DFT results

- tetragonal Ti$_{2}$W$_{2}$N$_{3}$ (I4/mmm): DFT (r2SCAN) volume 10.7 Å³/atom
- beta-V2O5 (P21/m): r²SCAN+D4 volume 11.3 Å³/atom; vs experiment: V2O5 (Pmmn): volume = 12.91 Å³/atom (diffraction)
- NiPt2Ag (R-3m): DFT (r2SCAN) volume 14.8 Å³/atom
- triclinic Li$_{5}$Ba$_{6}$Cu$_{5}$MgGe$_{4}$Si$_{2}$S$_{24}$ (P1): DFT (r2SCAN) volume 22.7 Å³/atom
- cubic YBiS$_{3}$ (P2$_{1}$3): r²SCAN+rVV10 volume 26.4 Å³/atom
- CdZn36Mn2PtTe40 (P1): DFT (r2SCAN) volume 28.8 Å³/atom
- BaThAs2 (R-3m): hybrid DFT (HSE06) volume 31.7 Å³/atom
- orthorhombic RbPt$_{3}$In$_{5}$Ga (Pmmn): r²SCAN+rVV10 volume 24.3 Å³/atom
- orthorhombic Sr$_{3}$Al$_{2}$N$_{4}$ (Pnna): r²SCAN+rVV10 volume 15.5 Å³/atom
- triclinic CsHg$_{2}$AuSi$_{2}$Te$_{6}$ (P$\bar{1}$): r²SCAN+rVV10 volume 35.4 Å³/atom
- orthorhombic BaCu$_{2}$TiS$_{4}$ (P222$_{1}$): r²SCAN+rVV10 volume 23.4 Å³/atom
- rhombohedral AgNiAlCl$_{6}$ (R3): DFT (r2SCAN) volume 22.6 Å³/atom